Simulation summary

Task: estimate the r2SCAN meta-GGA result for SrPd2SnP (space group I4mm).
Answer: density of states within about 0.2 eV of the Fermi level 0.419 states/eV per atom

Q: What does AM05 give for MgZr3Ir2NiZn2 (space group Amm2)?
A: The density of states within about 0.2 eV of the Fermi level is 0.690 states/eV per atom.

Q: What does DFT-LDA give for W2PtAl3 (space group R-3m) (at the lattice parameters of Ta2PtAl3)?
A: The density of states within about 0.2 eV of the Fermi level is 0.472 states/eV per atom.

Task: estimate the WC result for manganese aluminum boride MAB phase.
Answer: density of states within about 0.2 eV of the Fermi level 0.545 states/eV per atom, spin polarisation near the Fermi level 16.26 % and largest spin moment on one atom 0.325 μB
In the lab, Mn2AlB2 (Cmmm) shows an ordered moment of 0.71 μB (for Mn, 1.6 K, neutron powder diffraction).

Q: What does r2SCAN+rVV10 give for TiMnTe4 (space group C2/m) (-0.8% isotropic strain within the (100) plane)?
A: The density of states within about 0.2 eV of the Fermi level is 0.406 states/eV per atom, the spin polarisation near the Fermi level is 57.05 %, the largest spin moment on one atom is 3.679 μB, the energy relative to the unstrained cell is 0.700 meV/atom and the mean in-plane stress, positive in tension is -0.478 GPa.

Q: What does HSE06 hybrid DFT give for Ta6Sn2As (space group P-62m)?
A: The density of states within about 0.2 eV of the Fermi level is 0.650 states/eV per atom.

Q: What does GAM give for BaCuSO6 (space group P312)?
A: The density of states within about 0.2 eV of the Fermi level is 0.522 states/eV per atom, the spin polarisation near the Fermi level is 85.82 % and the largest spin moment on one atom is 0.264 μB.

Task: estimate the PBEsol+U result for DyCuPb (space group F-43m).
Answer: density of states within about 0.2 eV of the Fermi level 2.613 states/eV per atom, mean Fermi velocity 0.472 10⁵ m/s, spin polarisation near the Fermi level -94.09 % and largest spin moment on one atom 4.814 μB

Task: estimate the r2SCAN meta-GGA result for ordered Sn0.5Ge1.5C (space group P3m1).
Answer: density of states within about 0.2 eV of the Fermi level 0.116 states/eV per atom

Task: estimate the MVS result for Mn2Fe5Co (space group P3m1) (remark: doubtful: a missing or small moment may come from starting with too little spin, or none).
Answer: density of states within about 0.2 eV of the Fermi level 1.256 states/eV per atom

Task: estimate the HSE06 hybrid DFT result for Ge2Si (space group I4/mmm) (starting from the MoSi2-type structure).
Answer: density of states within about 0.2 eV of the Fermi level 0.376 states/eV per atom and mean Fermi velocity 12.15 10⁵ m/s

Task: estimate the HSE06 hybrid DFT result for Co3CuSn4 (space group P3m1).
Answer: density of states within about 0.2 eV of the Fermi level 0.409 states/eV per atom, spin polarisation near the Fermi level -18.90 % and largest spin moment on one atom 2.303 μB

Task: estimate the r2SCAN meta-GGA result for Pd8Li (space group I4/mmm).
Answer: density of states within about 0.2 eV of the Fermi level 1.218 states/eV per atom, shear modulus (Hill average) 54.01 GPa, Young's modulus (Hill average) 145.8 GPa, elastic constant C11 253.7 GPa, elastic constant C12 92.15 GPa and elastic constant C13 140.8 GPa

Q: What does DFT-LDA give for HgSnS (space group Cmcm) (1 GPa)?
A: The density of states within about 0.2 eV of the Fermi level is 0.122 states/eV per atom.

Task: estimate the r2SCAN meta-GGA result for CoSe (space group I4/m).
Answer: density of states within about 0.2 eV of the Fermi level 0.734 states/eV per atom

Task: estimate the r2SCAN meta-GGA result for Ag2Al3 (space group I4/mmm) (remark: doubtful).
Answer: density of states within about 0.2 eV of the Fermi level 0.305 states/eV per atom